First-principles data

Nd$_2$Rh$_3$Al$_9$ in Cmcm, (110) slab; DFT (PBEsol); γ$_{surf}$: 1.73 J/m²
LaZnPO in P4/nmm; phonons at Γ and the response to a field (r²SCAN+rVV10); static permittivity entered in the AMSET transport calculation: 22.7; effective PO phonon energy ħω_PO: 42 meV
KCrSnS$_4$ in Pm, (010) slab; r2SCAN meta-GGA; γ$_{surf}$: 0.63 J/m²
TiTc$_2$Bi in Fm-3m; r2SCAN meta-GGA; net spin moment: 0.00 Bohr magnetons per atom
zirconium nickel tin half-Heusler; r2SCAN meta-GGA; lattice thermal conductivity κ$_a$ at 300 K from r2SCAN BTE calculations: 17.89 W/(m K); lattice thermal conductivity along the b axis at 300 K (BTE, r2SCAN): 17.89 W/(m K); lattice thermal conductivity along the c axis at 300 K (BTE, r2SCAN): 17.89 W/(m K); phonon mean-free-path at a normalised accumulated thermal conductivity of 0.5 at 300 K (Peierls–Boltzmann equation, r²SCAN): 47.3 nm; isotopically pure average lattice thermal conductivity at 300 K (r2SCAN, BTE): 19.95 W/(m K); fractional four-phonon contribution to the inverse lifetime of heat-carrying phonons at 300 K from Boltzmann transport theory at the r2SCAN level: 4.3 %; vs experiment: thermal conductivity = 11.4 W/(m K) (295 K, quoted from Shen et al.), thermal conductivity = 17.2 W/(m K) (half-Heusler, 298 K, annealed one week)
lithium ruthenate in C2/m; r2SCAN meta-GGA; density: 5.12 g/cc; signed distance to the hull of all other phases (positive above): -12 meV per atom; cohesive energy: 4.71 eV per atom; density of states at the Fermi level: 0.06 per eV per atom
Sc$_3$AsTe in P2$_1$/m; r²SCAN+rVV10; formation enthalpy: -1.19 eV per atom
Ti$_8$ON$_7$ in Fm-3m; r2SCAN meta-GGA; calculated bandgap: 0.00 eV
Nd2Pt2O7 in Fd-3m, temperature: 300; Boltzmann equation in PET-OMat, on a structure that the potential relaxed and DFT didn't; Tr(κ$_L$)/3 at 300 K (BTE, ML interatomic potential): 9.68 W/(m K); highest principal lattice thermal conductivity at 300 K from the Peierls–Boltzmann equation with a machine-learned force field: 9.68 W/(m K); smallest principal value of the MLIP-based BTE lattice thermal conductivity tensor at 300 K: 9.68 W/(m K); highest-to-lowest directional ratio of lattice thermal conductivity κ$_l$ at 300 K obtained by solving the BTE with a machine learning potential (MLP): 1.00; directionally averaged lattice thermal conductivity κ$_L$ of the isotopically pure crystal at 300 K from the phonon BTE with an ML potential: 9.88 W/(m K); mode-averaged relative phonon linewidth ⟨Γ/ω⟩ (MLFF + BTE, 300 K): 1.46 %
gadolinium sesquichloride in C2/m; r2SCAN meta-GGA; density: 5.09 g/cc; signed distance to the hull of all other phases (positive above): -1 meV per atom; cohesive energy: 4.52 eV per atom; vs experiment: Gd2Cl3 (Cm): density = 5.21 g/cm³ (single crystal, X-ray density, X-ray diffraction)
PrNiAs in P6$_3$/mmc; r2SCAN meta-GGA; volume per atom: 20.0 Å3/atom
Cu$_7$Mn$_{11}$O$_{24}$ in P1; r²SCAN+U; net spin moment: 0.86 Bohr magnetons per atom
Al$_2$SiTe in Pna2$_1$, temperature: 300; r2SCAN meta-GGA; lattice thermal conductivity along the c axis at 300 K (BTE, r2SCAN): 11.35 W/(m K)
Dy$_2$Ru$_3$Ga$_9$ in Cmcm; r2SCAN meta-GGA; formation enthalpy: -0.59 eV per atom
VSb$_3$O$_7$ in P-1; r²SCAN+rVV10; formation enthalpy: -1.79 eV per atom
HfTiN in P3m1; DFT (PBEsol); volume per atom: 13.7 Å3/atom